Crystal	Symmetry	Case	Method	Remark	Result	lab value
rock-salt ZrC	Fm-3m	+2.4% biaxial strain in the (110) plane	rSCAN	-	density of states within about 0.2 eV of the Fermi level 0.136 states/eV per atom	-
calcium barium hafnium oxide CaBaHf2O6	Amm2, #38	-	r2SCAN	-	density 7.531 g/cm³; mean distance to the nearest neighbour 2.152 Å; lattice constant a 4.109 Å; lattice constant b 8.139 Å; lattice constant c 8.312 Å; mean distance from the Ba site to its 6 nearest neighbours 2.795 Å	-
indium aluminum nitride In3AlN4	C2/m, #12	-	PBE	-	volume 11.9 Å³/atom	-
Mg2CdAsP	Pmm2, #25	-	PBEsol	-	lattice constant a 3.822 Å; lattice constant b 3.856 Å; lattice constant c 20.71 Å; density 4.356 g/cm³; mean distance to the nearest neighbour 2.640 Å; shortest distance from As to its first shell of neighbours 2.693 Å	-
titanium tantalum niobium nitride Ti2TaNbN4	P2/m, #10	-	PET-MAD-S 1.6 (machine-learned potential)	without LO-TO splitting	top optical phonon 565 cm-1	-
hafnium vanadium selenide Hf2VSe6	P-3m1, #164	-	vdW-DF	doubtful	energy of formation -1.13 eV/atom	-
BiSbS3	Cm, #8	-	PBE+D3(BJ)	-	density 5.856 g/cm³; mean distance to the nearest neighbour 2.570 Å; lattice constant a 14.24 Å; lattice constant b 3.848 Å; lattice constant c 8.863 Å; β of the conventional cell 94.15 °	-
strontium scandium zirconium oxide SrSc2ZrO6	R32, #155	-	rigid-ion Morse (force field)	-	volume 12.8 Å³/atom	-
tungsten disulfide (WS2)	-	nanosheet	PBEsol	without LO-TO splitting	top optical phonon 438 cm-1	-
intermetallic NiRhCo2	P3m1, #156	-	PBE	-	density of states within about 0.2 eV of the Fermi level 1.108 states/eV per atom; mean Fermi velocity 2.876 10⁵ m/s; spin polarisation near the Fermi level -34.98 %; largest spin moment on one atom 1.753 μB	-
zinc telluride (ZnTe)	R3m, #160	-	LDA	-	shear modulus (Hill average) 26.91 GPa; Young's modulus (Hill average) 69.65 GPa; energy relative to the wurtzite structure -5.13 meV/atom; Poisson's ratio (Hill average) 0.294; longitudinal speed of sound in a polycrystal 3.921 km/s; transverse speed of sound in a polycrystal 2.117 km/s	ZnTe (F-43m): shear modulus = 23.4 GPa, Young's modulus = 61 GPa (literature aggregate value), Poisson's ratio = 0.3 (isotropic average of measured elastic constants), longitudinal speed of sound = 3.8 km/s (298 K)
CuAu-ordered InGaP2	P-4m2, #115	-	PBE+D3(BJ)	-	calculated smallest direct gap 0.964 eV	Ga0.5In0.5P (alloy, F-43m): band gap = 1.9 eV (298 K, direct, random alloy (disordered Ga/In))
Sc2CO	R-3m, #166	ε_biax = +1.6% in the (0001) plane, all other strains zero	LDA (VWN)	-	calculated band gap 0.00 eV	-
lead titanium ruthenium oxide Pb2TiRuO6	Pmm2, #25	-	PBE	-	largest spin moment on one atom 0.453 μB	-
Al2SeS	P-6m2, #187	P-6m2 site ordering, fraction of unlike pairs = 33%	PBE+D3(BJ)	-	volume 22.9 Å³/atom	-
CsBiV2O7	Pmc21	-	r2SCAN	-	net moment 0.00 μB/atom	-
Si2GeO6	C222, #21	(001)-plane biaxial strain: +1%	HSE06@PBE	-	calculated band gap 6.36 eV	-
lanthanum yttrium aluminum oxide LaYAl2O6	R32, #155	-	MACE-MPA-0 (machine-learned potential)	-	volume 10.8 Å³/atom	-
full-Heusler Ni2MnSn	-	(111)-plane biaxial strain: +1.6%	PBEsol	-	lattice constant a 6.004 Å; density 8.936 g/cm³; mean distance to the nearest neighbour 2.548 Å; shortest distance from Sn to its first shell of neighbours 2.570 Å; longest distance from Sn to its first shell of neighbours 2.610 Å; strain normal to the (111) plane -0.990 %	unstrained Ni2MnSn (L21, Fm-3m): a = 6.053 Å (298 K)
cubic cesium lithium molybdate	-	-	r2SCAN	-	bulk modulus 37 GPa	-
TiNi2In	Fm-3m	-	LDA	-	volume 13.4 Å³/atom	-
gallium aluminum oxide GaAl3O6	R3, #146	(11-20)-plane biaxial strain: +1.5%	PBEsol	-	lattice constant a 4.875 Å; lattice constant c 13.32 Å; density 4.538 g/cm³; mean distance to the nearest neighbour 1.878 Å; shortest distance from Al to its first shell of neighbours 1.864 Å; longest distance from Al to its first shell of neighbours 2.018 Å	-
Hf3GeO8	P2/m, #10	-	PBEsol	-	energy of formation -3.13 eV/atom	-
Y2GeSnO7	Cm, #8	(010)-plane biaxial strain: -0.75%	PBE	-	lattice constant a 6.864 Å; lattice constant b 9.518 Å; lattice constant c 5.238 Å; density 4.765 g/cm³; mean distance to the nearest neighbour 1.921 Å; shortest distance from Ge to its first shell of neighbours 1.748 Å	-